When NaBa2SbO (#123) is calculated with HSE06 hybrid DFT, the calculated band gap is 0.4 eV. We ran HSE06+D3(BJ) on ScSbSe3 (#11) ([100] axis strained uniaxially by +1%) and found that its calculated minimum direct band gap is 1.281 eV, its E_strain is 0.591 meV per atom and its uniaxial stress (tension positive) is 0.743 GPa. We ran HSE06 hybrid DFT on SrZn2O3 (Cmmm) (remark: doubtful) and found that its reciprocal of the direction-averaged inverse hole effective mass is 0.841 m₀. When BaPb4SnS6 (#12) is calculated with HSE06 hybrid DFT, the average distance between Ba and its 6 nearest neighbours is 3.103 Å and the average distance between Pb and its 6 nearest neighbours is 3.009 Å. When CoNiGa2 (#123) is calculated with rSCAN (remark: doubtful: it includes the strain energy of another functional's geometry), the heat of formation is -0.3 eV/atom. We ran r2SCAN meta-GGA on Ge2BiSbSe5 (#8) ([100] axis strained uniaxially by -1%) and found that its d_max from Se to its first coordination shell is 3.475 Å. We ran PET-MAD-S 1.6+D3(BJ) (machine-learned potential) on Cu2TeF6 (#148) (remark: without LO-TO splitting) and found that its ω_max(Γ) is 423 cm-1. Measurements on ZrGeO4 (I41/a) find a highest zone-centre phonon of 802 cm⁻¹ (powder, Raman spectroscopy). When ZrGeO4 (#119) is calculated with DFT (PBEsol) (remark: without LO-TO splitting), the ω_max(Γ) is 715 cm-1. When MnAu2Ga (#225) ([110] axis strained uniaxially by +1.2%) is calculated with SCAN+rVV10, the net spin moment is 1.0 μB per atom. When Hg3Zn2Te5 (I-4m2) is calculated with DFT (PBEsol), the heat of formation is -0.2 eV/atom. When YLuVAsO8 (I-4m2) is calculated with HSE06 hybrid DFT, the calculated band gap is 5.0 eV. Experimentally, Cd0.4Zn0.6O (alloy, wurtzite, P63mc) has an optical gap of 2.95 eV (direct, electrodeposited polycrystalline film, optical transmission). We ran HSE06 hybrid DFT on Cd2Zn3O5 (R3m) and found that its calculated band gap is 1.2 eV. As measured, unstrained MoGe2 (Pnma) has a volume of 15.65 Å³/atom (diffraction). We ran r2SCAN meta-GGA on beta-MoGe2 ([100] axis strained uniaxially by -1.2%) and found that its volume is 15 Å3/atom. Experimentally, unstrained B (beta-rhombohedral, R-3m) has an electronic permittivity of 8.4 (polycrystal, short-wavelength side of the 21 um absorption band). Experimentally, unstrained B (phase not stated) has a refractive index of 3.1 (at 2000 nm, crystalline). We ran r2SCAN+D4 on alpha-rhombohedral B (+2.4% (0001) biaxial strain, out-of-plane dimension fixed) and found that its frequency of the lowest Γ-point optical mode (negative values denote imaginary frequencies) is 481.6 cm-1, its average electronic part of the relative permittivity is 8.974, its static refractive index n(0) averaged over directions is 2.996 and its optical birefringence (extraordinary minus ordinary) is -0.438. We ran r2SCAN+D3(BJ) on ScIn2GaN4 (#12) (+3% (010) biaxial strain, out-of-plane dimension fixed) (remark: doubtful) and found that its average electronic part of the relative permittivity is 9.316 and its static refractive index n(0) averaged over directions is 3.052. When Sc2MnNbO7 (Cm) is calculated with PBEsol+SOC, the max. atomic spin moment m_s is 3.454 μ_B and the largest single-atom μ_orb (magnitude) is 0.017 μ_B. When Os2O5 (#12) is calculated with DFT (PBEsol), the Debye temperature Θ_D from the average sound velocity is 359.3 K. We ran DFT (PBEsol) on GeSi4C5 (#44) and found that its heat of formation is -0.1 eV/atom. When HfCu4Al3 (#123) (constrained to the HfIr4Al3 lattice) is calculated with DFT (PBEsol), the mean density of states in a window of roughly ±0.2 eV centred on E_F is 0.308 states/eV per atom. When In3SeS (#10) is calculated with r2SCAN+SOC, the mean density of states in a window of roughly ±0.4 eV centred on E_F is 0.203 states/eV per atom and the energy relative to the composition-weighted average of In3Se2 and In3S2 in their R-3m forms is 5.216 meV per atom. In the lab, ZrAl2 (C14, MgZn2 type Laves phase, P63/mmc) shows a density of 4.56 g/cm³ (calculated from X-ray cell). When ZrAl2 (P6/mmm) is calculated with r2SCAN meta-GGA, the lattice constant a is 4.403 Å, the lattice constant c is 3.205 Å, the density is 4.481 g/cm3 and the average distance from each atom to its closest neighbor is 2.696 Å. When BaInO6I (#149) is calculated with DFT-LDA (remark: doubtful), the reciprocal of the direction-averaged inverse hole effective mass is 5.492 m₀. When HfZr2S3Se3 (#156) is calculated with HSE06+D3(BJ), the calculated minimum direct band gap is 1.842 eV, the reciprocal of the direction-averaged inverse hole effective mass is 0.501 m₀, the polycrystalline shear modulus in the Voigt-Reuss-Hill approximation is 32.41 GPa, the E_VRH is 78.41 GPa, the elastic stiffness constant C11 is 141.8 GPa and the elastic stiffness constant C12 is 27.60 GPa. We ran r2SCAN meta-GGA on In2Al4P5As (P3m1) (on the lattice of Ga2Al4P5As) and found that its calculated minimum direct band gap is 2.481 eV.